Task: estimate the rev-vdW-DF2 result for CrS2 (chromium disulfide) (R-3m) (remark: doubtful).
Answer: V/N 17.3 Å³/atom

Q: What does SevenNet-0 (machine-learned potential) give for LaOCl (lanthanum oxychloride) (P4/nmm)?
A: The V/N is 19.9 Å³/atom.
When it is measured, the volume is 19.47 Å³/atom (293 K, diffraction).

Task: estimate the PBEsol+U result for CuInS2 (copper indium sulfide) (P6_3/mmc).
Answer: calculated minimum direct band gap 1.247 eV
Measurements on CuInS2 (chalcopyrite, I-42d) find a band gap of 1.5 eV.

Task: estimate the r²SCAN result for CoMo3 (P4/mmm) (same cell size and shape as Fe3Co).
Answer: electronic density of states near the Fermi level (within about 0.2 eV) 0.760 states/eV per atom, mean Fermi velocity ⟨vF⟩ 5.305 10⁵ m/s, spin polarization near the Fermi level 5.98 % and largest local magnetic moment (spin contribution) 1.409 μB

Task: estimate the SevenNet-l3i5 (machine-learned potential) result for 8H-zinc sulphide (biaxially strained by -1% in the (0001) plane).
Answer: V/N 20.0 Å³/atom
Experiment gives unstrained ZnS (8-layer polytype, P63mc) a volume of 19.71 Å³/atom (diffraction).

Task: estimate the PET-OMat-S (machine-learned potential) result for Sn2ZrCaSi2 (Imm2).
Answer: formation energy per atom -0.16 eV atom⁻¹

Q: What does PBEsol give for Sn2GePb (P3m1) (-3% uniaxial strain along [0001], other dimensions held)?
A: The electronic density of states near the Fermi level (within about 0.2 eV) is 0.180 states/eV per atom, the mean Fermi velocity ⟨vF⟩ is 3.879 10⁵ m/s and the uniaxial stress (tension positive) is -2.635 GPa.

Task: estimate the PBEsol result for YSc4GaN6 (Cmmm) (+1.6% biaxial strain in the (010) plane, other dimensions held).
Answer: E(ε) − E(0) 8.295 meV atom⁻¹ and mean in-plane stress σ∥ (positive = tensile) 6.885 GPa

Task: estimate the r²SCAN0 result for cubic STO (Pm-3m).
Answer: calculated band gap 4.38 eV
When it is measured, the band gap is 3.2 eV (298 K).

Task: estimate the PET-OMAD-S (machine-learned potential) result for LiOsO3 (lithium osmate) (R-3c) (biaxially strained by -3% in the (0001) plane).
Answer: E(ε) − E(0) 16.23 meV atom⁻¹ and mean in-plane stress σ∥ (positive = tensile) -9.027 GPa

Task: estimate the MACE-MPA-0 (machine-learned potential) result for HfTi3Si4 (Pm) (+1% biaxial strain in the (001) plane).
Answer: V/N 15.5 Å³/atom

Q: What does GW (G₀W₀@PBE) give for HfGeO4 (hafnium germanate) (P-4m2) (at a pressure of 20 GPa)?
A: The calculated minimum direct band gap is 2.575 eV.

Q: What does PBE give for ZrGeSiO6 (P2)?
A: The calculated minimum direct band gap is 4.528 eV.

Task: estimate the HSE06 result for Gd2O2Te (gadolinium oxytelluride) (I4/mmm).
Answer: net magnetization 2.80 μB per atom

Q: What does PET-OMat-S (machine-learned potential) give for Pb2CuZr (P4/nmm)?
A: The VRH shear modulus G is 13.27 GPa, the E_Hill is 37.63 GPa, the elastic stiffness c11 is 117.3 GPa, the elastic stiffness c12 is 55.58 GPa, the elastic stiffness c13 is 59.00 GPa and the elastic stiffness c33 is 108.6 GPa.

Task: estimate the PBE result for SnInAg6 (P4/mmm).
Answer: electronic density of states near the Fermi level (within about 0.2 eV) 0.282 states/eV per atom